Computed values

We ran HSE on AsGa2N (No. 156) (-1% biaxial strain in the (0001) plane) and found that its DOS within ~0.2 eV of EF is 0.095 states/eV per atom, its strain energy Es is 2.251 meV atom⁻¹ and its avg. in-plane stress (+ = tension) is -2.172 GPa. When GeNi2O6 (No. 12) is calculated with r2SCAN+rVV10, the heat of formation is -1.19 eV atom⁻¹. We ran vdW-DF-cx on LiMgO2Rb (No. 12) (remark: doubtful) and found that its directionally averaged hole effective mass (harmonic mean) is 3.229 m0. When SrGaTlS4 (P4/nbm) is calculated with MACE-MPA-0 (machine-learned potential) (remark: without LO-TO splitting), the ω_max(Γ) is 334 cm-1. When orthorhombic-I HfO2 is calculated with r²SCAN (remark: without LO-TO splitting), the ω_max(Γ) is 784 cm-1. When HfO2 (monoclinic, P21/c) is measured, the highest zone-centre phonon is 774 cm⁻¹ (highest Raman-active mode, Raman spectroscopy). When ordered HgS0.75Se0.25 (No. 139) is calculated with HSE, the average volume per atom is 21.6 A^3/atom. We ran r²SCAN on B2S5Sr2 (No. 1) and found that its mean high-frequency relative permittivity is 3.824 and its n_avg (long-wavelength limit, mean over directions) is 1.956. When Bi2Ni (No. 12) (at 1 GPa) is calculated with r²SCAN, the lowest optical phonon frequency at Γ (imaginary shown as negative) is 53.85 cm-1. We ran GGA-PBEsol on As4BeGe2Mg (No. 82) and found that its heat of formation is -0.16 eV atom⁻¹. We ran GGA-PBEsol on MgMoSe4 (P2/c) and found that its heat of formation is -0.44 eV atom⁻¹. When CuGe2Te3 (No. 44) is calculated with DFT-LDA, the DOS within ~0.2 eV of EF is 0.385 states/eV per atom. We ran GGA-PBEsol on O6Ru2Sr (No. 162) (+2.25% shear strain between [1-100] and [0001]) and found that its calculated energy gap is 0.00 eV. Experiment gives unstrained O6Ru2Sr (P-31m) a band gap of 0.4 eV (single crystal, 10 K, Ru L3 RIXS). We ran GGA-PBEsol on NaIrS2 (R3m) (remark: doubtful) and found that its static relative permittivity is 13.5. When Cu2InPd3 (No. 164) is calculated with r2SCAN+D3(BJ), the heat of formation is -0.09 eV atom⁻¹. When AlAuSSe (No. 3) is calculated with sX-LDA (remark: doubtful: it includes the strain energy of another functional's geometry), the mixing enthalpy with respect to P2/c AuAlS2 and P2/c AuAlSe2 is 6.996 meV atom⁻¹. We ran PET-OMat-S (machine-learned potential) on Al3As2Sb (Imm2) (+4.5% biaxial strain in the (010) plane, other dimensions held) and found that its strain energy Es is 43.03 meV atom⁻¹ and its avg. in-plane stress (+ = tension) is 5.387 GPa. When BaCu2F2S2Sr (No. 99) is calculated with GGA-PBEsol, the calculated energy gap is 1.63 eV. We ran GGA-PBEsol on Sr2AgGa (Amm2) and found that its K0 is 31 GPa. We ran PET-OMAD-S+D3(BJ) (machine-learned potential) on Al2GaP3 (No. 156) and found that its average volume per atom is 19.8 A^3/atom. When cubic Laves phase Cr2Zr is calculated with GGA-PBEsol (remark: without LO-TO splitting), the ω_max(Γ) is 349 cm-1. We ran PBEsol+DMFT on LiTiTe2 (P-3m1) and found that its largest paramagnetic-state d-shell local moment at long times is 0.580 μ_B, its maximum equal-time d-shell moment is 1.670 μ_B and its quasiparticle mass enhancement is 1.574. We ran PET-OMat-S (machine-learned potential) on C3SiTiV (No. 156) (remark: without LO-TO splitting) and found that its ω_max(Γ) is 763 cm-1. We ran PET-OMAD-S (machine-learned potential) on stannite CdCu2SiTe4 (remark: without LO-TO splitting) and found that its ω_max(Γ) is 346 cm-1. When MoRu (No. 59) is calculated with WC, the DOS within ~0.2 eV of EF is 0.980 states/eV per atom and the average electron speed at the Fermi level is 4.140 10⁵ m/s. When Ba2LaFeO6 (Fm-3m) (on the lattice of Ba2ScFeO6) is calculated with LC-ωPBE, the lowest optical phonon frequency at Γ (imaginary shown as negative) is 33.52 cm-1. When Ga2SeTe2 (No. 9) is calculated with r²SCAN, the mean bond length at the Se site for 2-fold coordination is 2.354 Å. When cubic InN (-0.8% biaxial strain in the (001) plane) is calculated with GGA-PBEsol, the average volume per atom is 15.3 A^3/atom. Experiment gives unstrained InN (P63mc) a volume of 15.39 Å³/atom (diffraction). We ran GGA-PBEsol on Sc2SiTe (No. 166) (+1% biaxial strain in the (10-10) plane) and found that its lowest optical phonon frequency at Γ (imaginary shown as negative) is 140.1 cm-1. We ran HSE on F6GaV (No. 148) (+2.25% biaxial strain in the (0001) plane, other dimensions held) and found that its largest atomic spin magnetic moment is 1.669 μ_B. When WRu2Cu (P4/mmm) (on the lattice of WPt2Cu) is calculated with DFT-LDA, the DOS within ~0.2 eV of EF is 1.227 states/eV per atom. We ran r²SCAN on Rh3Ru (No. 123) and found that its mass per unit volume is 12.45 g cm⁻³, its mean nearest-neighbour (NN) spacing is 2.668 Å, its unit-cell edge length a is 2.680 Å, its c-axis lattice parameter is 7.609 Å and its average Ru-site bond length (12 nearest neighbors) is 2.669 Å. We ran r²SCAN on Cs2Na2PoTe (Imma) and found that its electron band mass is 0.23 m0.